Simulation summary

With DFT (PBEsol), we obtain for SrNiSn2Ge [I4mm] a second-order elastic constant C33 of 118.5 GPa, a second-order elastic constant C44 of 36.92 GPa, a Drude plasma energy ħω_p averaged over directions of 4.027 eV, a Drude ħω_p (ab-plane component) of 4.169 eV, an ωp ∥ c of 3.728 eV and an orientation-averaged ρλ product of 21.00 10⁻¹⁶ Ω m².
Calculations on hexagonal close-packed iridium with r2SCAN meta-GGA yield a second-order elastic constant C33 of 641.7 GPa, a second-order elastic constant C44 of 100.7 GPa, a Poisson's ratio from the Hill-averaged bulk and shear moduli of 0.320, a longitudinal wave speed cL in a polycrystal of 5.110 km s⁻¹, a transverse elastic wave velocity in the polycrystal of 2.629 km s⁻¹ and a θD from elastic constants of 360.6 K. When Ir (Fm-3m) is measured, the Poisson's ratio is 0.26. When Ir (fcc) is measured, the Debye temperature is 420 K (approximate). When Ir (fcc, Fm-3m) is measured, the longitudinal speed of sound is 5380 m/s, or 5.38 km/s (293 K) and the transverse speed of sound is 3050 m/s.